Computed values

tetragonal Li₂BaGeTe₄ (space group I4̄2m, tetragonal) / r2SCAN / net magnetic moment 0.0 μB per atom
monoclinic La₂PtGe (space group P2₁/m, monoclinic) / r2SCAN / net magnetic moment 0.0 μB per atom
3R-copper indium oxide / r²SCAN+U / net magnetic moment 0.0 μB per atom
monoclinic Ge(TeO₃)₂ (space group P2₁/c, monoclinic) / r2SCAN / net magnetic moment 0.0 μB per atom
cubic strontium polonide (SrPo) (space group Fm3̄m, cubic) / r2SCAN / net magnetic moment 0.0 μB per atom
orthorhombic Sr₂La₂O₅ (space group Cmce, orthorhombic) / r2SCAN / net magnetic moment 0.0 μB per atom
Ti2SiAs3 (space group P-4m2) / r2SCAN / net magnetic moment 0.0 μB per atom
1T-titanium(IV) telluride / optB86b-vdW / net magnetic moment 0.0 μB per atom
trigonal Ge₅Te₆ (space group P3̄m1, trigonal) / r²SCAN+rVV10 / net magnetic moment 0.0 μB per atom
vaterite-type gadolinium orthoborate (space group C2/c, monoclinic) / r2SCAN (remark: the magnetic order is undecided) / net magnetic moment 0.5 μB per atom [expt.: saturation moment per atom 1.32 μB (powder, 2 K, magnetisation saturated in 9 T)]
tetragonal ordered HgSe₀.₅S₀.₅ (space group P4̄m2, tetragonal) / r²SCAN+rVV10 / net magnetic moment 0.0 μB per atom
cubic Ag₄CdIn (space group F4̄3m, cubic) / r2SCAN / net magnetic moment 0.0 μB per atom